Simulation summary

r2SCAN gives rhombohedral AuInSe2 (gold indium selenide) (space group R-3m, rhombohedral) a ρ_calc of 7.07 g cm⁻³, an energy relative to the most stable decomposition products of 54 meV atom⁻¹ and a cohesive energy (E_coh) of 3.14 eV/atom.

r2SCAN gives Zr3InC2 (space group P63/mmc) an E_form of -0.92 eV/atom.

r2SCAN gives the (0001) surface plane of trigonal BiScTeO6 (space group P-31c, trigonal) a surface formation energy of 0.65 J m⁻².

r2SCAN gives D019 Mn3Ga (space group P63/mmc) a modulus of rigidity of 61 GPa and a modulus of elasticity in tension of 148 GPa.

HSE06 predicts that orthorhombic K3AgSe (potassium silver selenide) (space group Pnma, orthorhombic) has a computed Eg^dir of 1.86 eV and a computed Eg (with SOC) of 1.84 eV.

HSE06 predicts that orthorhombic Sr2La2O5 (strontium lanthanum oxide) (space group Cmce, orthorhombic) has a mean atomic volume of 15.9 Å³ per atom.

PBEsol gives triclinic Hf3N4 (trihafnium tetranitride) (space group P-1, triclinic) a mean atomic volume of 13.0 Å³ per atom. Experimentally, Hf3N4 (I-43d) has a volume of 10.75 Å³/atom (diffraction).

r2SCAN gives the (100) surface plane of cubic Zn6PdO8 (zinc palladium oxide) (space group Fm-3m, cubic) a surface formation energy of 0.94 J m⁻².

r2SCAN gives the (011) surface plane of monoclinic InGa3Ge2S2 (space group Pc, monoclinic) a surface formation energy of 0.57 J m⁻².

r2SCAN predicts that tetragonal Fe2Pt3Bi intermetallic (space group I4/mmm, tetragonal) (remark: the magnetic order is undecided) has a maximum local moment m_max of 3.34 Bohr magnetons, a μ_0M_s of 0.00 T, a Fermi-level spin polarization magnitude of 0.00 % and an energy change from FM to the most stable non-FM ordering of -4 meV per magnetic atom.

HSE06 predicts that rhombohedral BaTh(BO3)2 (space group R-3, rhombohedral) has a computed Eg^dir of 6.13 eV.

r2SCAN predicts that monoclinic Al4Si2C5 (space group C2/c, monoclinic) has a magnetization M of 0.00 μB/atom.

HSE06 gives monoclinic Ni3Al4O9 (nickel aluminum oxide) (space group Cm, monoclinic) a computed energy band gap of 4.84 eV.

r2SCAN predicts that cubic Ni7Si (nickel silicide) (space group Fm-3m, cubic) has a majority-minus-minority spin polarisation of the current of 21 %, a smallest principal value of the plasma frequency tensor of 4.07 eV, a highest Drude plasma frequency along any direction of 4.07 eV, a ρλ of 9.9 10⁻¹⁶ Ω m², a ρλ figure of merit along the optimum axis of 9.9 10⁻¹⁶ Ω m² and a resistivity scaling figure of merit ρ0 × λ (worst axis) of 9.9 10⁻¹⁶ Ω m².

vdW-DF3-opt2 predicts that tetragonal MgMoS4 (magnesium molybdenum sulfide) (space group P-42m, tetragonal) has an E_form of -0.64 eV/atom.

HSE06 predicts that cubic Be10Ge3Te16 (space group P-43n, cubic) has a computed Eg^dir of 1.25 eV and a computed Eg (with SOC) of 0.96 eV.